| crystal | space group | system | functional | remark | result | experiment |
|---|---|---|---|---|---|---|
| BiO(NO3) | Aem2, No. 39 | - | r2SCAN+rVV10 | - | magnetization M 0.00 Bohr magnetons per atom | - |
| (10-12)-oriented Hf3V2Si3 surface | P63/mcm, No. 193 | - | DFT (r2SCAN) | - | E_vac − E_F 4.09 eV | - |
| cubic Ba2CaWO6 | - | - | hybrid DFT (HSE06) | - | atomic volume 14.8 A^3/atom | Ba2CaWO6 (I4/m): volume 14.76 Å³/atom (diffraction) |
| SiTe2 | Fdd2, No. 43 | - | hybrid DFT (HSE06) | - | theoretical bandgap 1.78 eV | - |
| InGaAl2N4 | I-4, No. 82 | - | hybrid DFT (HSE06) | - | magnetization M 0.00 Bohr magnetons per atom | - |
| ordered ZnTe0.8Se0.2 | P3m1, No. 156 | - | DFT (r2SCAN) | - | electronic part of the relative permittivity at the r²SCAN level 7.45 | - |
| MgAuGa2 | P63mc, No. 186 | NM calculation | DFT (r2SCAN) | - | ΔH_f -0.18 eV/atom | - |
| Li2Ca5(CO3)6·2H2O | P21/c, No. 14 | - | HSE06+D3 | - | atomic volume 11.1 A^3/atom | - |
| MgHgGeTe4 | I-4, No. 82 | interstitial silver atom | r2SCAN+rVV10 | - | difference in total cell magnetic moment (with minus without one interstitial Ag atom) 0.00 Bohr magnetons | - |
| Mg2SnP2 | P-3m1, No. 164 | - | r2SCAN+rVV10 | - | atomic volume 21.7 A^3/atom | - |
| Fe2RhBO6 | Pnma, No. 62 | - | r2SCAN+U | - | shear modulus of elasticity 99 GPa; Young's modulus (Y) 256 GPa | - |
| Zn7HfTaO4N5 | Cc, No. 9 | - | hybrid DFT (HSE06) | - | magnetization M 0.00 Bohr magnetons per atom | - |
| ScW2N4 | P-3m1 | - | DFT (r2SCAN) | - | ΔH_f -0.75 eV/atom | - |
| ordered Hg0.5Cd0.5S | P3m1, No. 156 | - | r2SCAN+rVV10 | - | B_0 62 GPa | - |
| Rb2BeSiO4 | P63mc | - | DFT (r2SCAN) | - | ΔH_f -2.56 eV/atom | - |
| GdAg14Cd6InSn6Te14Se14 | C2, No. 5 | - | r2SCAN+rVV10 | the magnetic order is undecided | magnetization M 0.12 Bohr magnetons per atom | - |
| LaTiTaO6 | P-31m, No. 162 | - | DFT (r2SCAN) | - | magnetization M 0.00 Bohr magnetons per atom | - |
| Gd8Ta7ReO32 | C2, No. 5 | - | DFT (r2SCAN) | - | B_0 161 GPa | - |
| ScFeCo | Imma | (101) surface | DFT (r2SCAN) | - | E_vac − E_F 3.06 eV | - |
| Nb5Ge4 | Pnma, No. 62 | - | DFT (r2SCAN) | - | ΔH_f -0.46 eV/atom | - |
| BiMg8RhSn14O40 | P1, No. 1 | - | hybrid DFT (HSE06) | - | theoretical bandgap 1.59 eV | - |
| KGd(CO3)2 | R-3, No. 148 | - | an estimate of Ce³⁺'s light (PBEsol ΔSCF and a learned potential's force constants) | - | estimated Ce³⁺ Stokes shift 0.30 eV; estimated FWHM of each of the two Ce³⁺ emission bands at 300 K 232 meV | - |
| MnSc8In22TcS48 | R3, No. 146 | - | DFT (r2SCAN) | - | atomic volume 21.8 A^3/atom | - |
| Zr5ZnSb2 | I4/mcm, No. 140 | - | r2SCAN+rVV10 | - | magnetization M 0.00 Bohr magnetons per atom | - |
| (001)-oriented TaWMoAl surface | Pmmm, No. 47 | - | DFT (r2SCAN) | - | γ_surf 3.01 J/m² | - |
| ScTe2 | C2/m, No. 12 | - | rev-vdW-DF2 | - | density 5.30 g/cm³; formation energy ΔE_cp relative to the most competing phases 99 meV/atom; density of states at the Fermi level 0.14 per eV per atom | - |
| WN2 | P6422 | - | DFT (r2SCAN) | - | magnetization M 0.00 Bohr magnetons per atom | - |
| Hf6OsTe2 | P-62m, No. 189 | - | DFT (r2SCAN) | - | magnetization M 0.00 Bohr magnetons per atom | - |
| Y2HgSe2S2 | P-3m1, No. 164 | - | r2SCAN+rVV10 | - | ΔH_f -1.63 eV/atom | - |
| CsNaMnAs2O6 | P21, No. 4 | - | r2SCAN+U | - | atomic volume 18.4 A^3/atom | - |
| KAlTe2 | Fdd2, No. 43 | - | r2SCAN+rVV10 | - | magnetization M 0.00 Bohr magnetons per atom | - |
| Gd3GaO | Pm-3m | - | DFT (r2SCAN) | - | shear modulus of elasticity 48 GPa; Young's modulus (Y) 121 GPa | - |